DFT results

Compound	Space group	Case	measured	Method	Remark	Result
Hf3NbPd2	P4mm	-	-	WC	-	calculated band gap Eg 0.00 eV
Ba2IPt	P21/m	-	-	DFT-PBEsol	-	ΔEf -1.18 eV atom⁻¹
BiCu2Tl	Pmmn	-	-	DFT-PBEsol	-	mean atomic volume 20.0 Å³ per atom
B2 ruthenium aluminide	-	(110)-plane biaxial strain: +0.5%	-	r2SCAN-L	-	DOS within ~0.2 eV of EF 0.820 states/eV per atom; average Fermi velocity 5.390 10⁵ m/s; strain energy 0.731 meV atom⁻¹; average in-plane stress (tensile positive) 1.965 GPa
Ba2Cd2Cu2S5	C2/m	-	-	r2SCAN+D4	-	mean atomic volume 22.8 Å³ per atom
Ba4Cu	Pm-3m	in the unit cell of Ba4Pt	-	DFT-r2SCAN	-	DOS within ~0.2 eV of EF 1.010 states/eV per atom; directionally averaged bare plasma frequency 1.901 eV; ρ × λ (directional average) 50.86 10⁻¹⁶ Ω m²
Al2PSb	P3m1	(0001)-plane biaxial strain: +1%	-	DFT-HSE06	-	calculated direct gap Eg,dir 0.869 eV; strain energy 2.262 meV atom⁻¹; average in-plane stress (tensile positive) 1.481 GPa
AlPdYZn2	Imm2	-	-	DFT-HSE06	-	ΔEf -0.61 eV atom⁻¹
germanium dioxide (GeO2)	Pna21	ε_[100] = +1%, uniaxial	unstrained GeO2 (P42/mnm): volume = 9.23 Å³/atom (diffraction)	DFT-PBEsol	-	mean atomic volume 15.7 Å³ per atom
zinc metavanadate (ZnV2O6)	Amm2	(001)-plane biaxial strain: +1%	unstrained ZnV2O6 (C2/m): band gap = 2.09 eV (powder, diffuse reflectance)	DD-r2SCANH	-	calculated band gap Eg 4.58 eV
actinium oxide (Ac2O3)	P-3m1	at 16 GPa	-	DFT-HSE06	-	calculated direct gap Eg,dir 5.236 eV
NiAs-type SnCu	P63/mmc	-1% biaxial strain in the (0001) plane	unstrained SnCu (NiAs type, P63/mmc): a = 4.19, c = 5.086 Å	DFT-r2SCAN	-	a-axis lattice constant 4.097 Å; length of lattice vector c 5.052 Å; density 8.242 g/cm3; avg. NN distance rNN 2.604 Å; shortest bond length from Sn to its first coordination sphere 2.681 Å; maximum distance from Sn to its first-shell neighbors 2.681 Å
AcHLiP	P4/nmm	-	-	DFT-PBEsol	without LO-TO splitting	highest phonon wavenumber at q = 0 (without LO–TO splitting) 962 cm^-1
B8 aluminum arsenide	-	(0001)-plane biaxial strain: -2.4%	unstrained AlAs (zinc blende, F-43m): highest zone-centre phonon = 363 cm⁻¹ (Raman)	DFT (LDA)	without LO-TO splitting	highest phonon wavenumber at q = 0 (without LO–TO splitting) 334 cm^-1
SeTi2	P63/mmc	-	-	SCAN	-	DOS within ~0.2 eV of EF 0.653 states/eV per atom
NPtSc2Ti	P4/mmm	-	-	AM05	-	DOS within ~0.2 eV of EF 0.877 states/eV per atom